VBi25O40 (space group #5), H_i
functional: derived from the study of a defect (r²SCAN, against HSE06's band edges), and from the study of self-trapping (r²SCAN, with the carrier's self-interaction removed)
energy cost of replacing a hole with a proton: -0.93 eV

Fe6MnSi (space group #65), V_Mn⁰
functional: r²SCAN
change in total cell magnetization due to one vacancy: 6.09 μB

Li3Zn2Be2Al3S10 (space group P1)
functional: r²SCAN
calculated Eg (direct): 4.13 eV

Co32IrB31 (space group Cm)
functional: r²SCAN
remark: the magnetic order is undecided
magnetic moment: 0.01 μB/atom

Be2Cl3F (space group I41/acd)
functional: GGA-PBEsol
heat of formation: -1.92 eV/atom

Sn4In7Zn4MoSb15I (space group #1)
functional: HSE
calculated E_gap: 0.62 eV

RuHf16Zn15O48 (space group #1)
functional: HSE
heat of formation: -2.70 eV/atom

AlIn2Sb3 (space group #36)
functional: r²SCAN+rVV10
mean atomic volume: 32.6 Å3/atom

Sc2Mg3Pb3 (space group P63/mcm)
functional: r²SCAN
shear modulus μ: 28 GPa
modulus of elasticity in tension: 72 GPa

AlCuS2 (space group #33)
functional: r²SCAN+rVV10
mean atomic volume: 18.2 Å3/atom
lab value: AlCuS2 (I-42d): volume 18.57 Å³/atom (diffraction)

ScS (space group #160), (01-12) slab
functional: RPBE
RPBE adsorption energy of N: -1.04 eV

ordered ZnTe0.8S0.2 (space group #44)
functional: the study of doping limits (r²SCAN+rVV10, against HSE06's band edges)
n-type doping limit below the CBM: 0.34 eV
p-type doping limit above the VBM: -0.70 eV

Ga5In7O18 (space group #189)
functional: r²SCAN
K0: 192 GPa

SrZrN2 (space group P4/nmm)
functional: r²SCAN
K0: 116 GPa

Hf15CaO31 (space group #1)
functional: r²SCAN
EST (electron): 1.05 eV
energy of the self-trapped electron level below the conduction band edge: 2.21 eV
energy level below the CBM of an electron self-trapped on Hf: 2.21 eV

Al2Ru3Ge2 (space group #139)
functional: r²SCAN
heat of formation: -0.49 eV/atom

LaCuSb2 (space group P4/nmm)
functional: r²SCAN
formation energy of the most stable exchange antisite pair: 1.12 eV

Co2MgCa2Na2Si2 (space group #107)
functional: r²SCAN+rVV10
mean atomic volume: 22.8 Å3/atom

SrAl2Te4 (space group I422)
functional: r²SCAN+rVV10
mean atomic volume: 33.0 Å3/atom

Ca3LaH9 (space group P3m1), neutral La vacancy, La-rich
functional: r²SCAN
E_f: 5.44 eV

Mo9FeCa10O40 (space group #82)
functional: r²SCAN+U
shear modulus μ: 40 GPa
modulus of elasticity in tension: 103 GPa

Sc4V6C9 (space group Cm), interstitial He
functional: r²SCAN
Eb of one added He atom: -1.96 eV
partial atomic volume of a single added He atom: 4.2 Å3
change in total magnetic moment of the cell on adding one He atom: 0.00 μB

Zn11Li13N12 (space group #1)
functional: r²SCAN
magnetic moment: 0.00 μB/atom

PuLuO4 (space group #141)
functional: r²SCAN
magnetic moment: 0.50 μB/atom